Q: What does DFT-HSE06 give for tetragonal BaO2 in #139?
A: The calculated band gap is 3.76 eV.

Q: What does PBEsol+U give for tetragonal HfO6Pb2Ti in #107?
A: The cell volume per atom is 13.2 Å^3/atom.

Task: estimate the GFN1-xTB (tight binding) result for trigonal AlAsGa2P2 in #156 (-2% uniaxial strain parallel to [1-100]).
Answer: cell volume per atom 22.1 Å^3/atom

Task: estimate the DFT-r2SCAN result for orthorhombic TaW in #65.
Answer: average DOS within approximately ±0.2 eV of the Fermi level 0.735 states/eV per atom, average Fermi velocity 6.472 10⁵ m/s, Hill shear modulus 75.43 GPa, E_Hill 205.8 GPa, relative total energy (Imma phase taken as zero) 47.27 meV/atom and ν (Hill average) 0.364

As measured, Se (P3121) has a volume of 27.10 Å³/atom (diffraction).
Q: What does DFT-PBE give for trigonal Se in #152 (remark: doubtful)?
A: The cell volume per atom is 29.6 Å^3/atom.

Q: What does rVV10 give for hexagonal HfS4W in #187?
A: The average DOS within approximately ±0.2 eV of the Fermi level is 0.231 states/eV per atom.

Q: What does SevenNet-l3i5 (machine-learned potential) give for orthorhombic K2S5Si3Sr8 in #42?
A: The heat of formation is -1.02 eV per atom.

Q: What does LAK give for tetragonal As5B2Ga2In in #119?
A: The calculated band gap is 0.64 eV.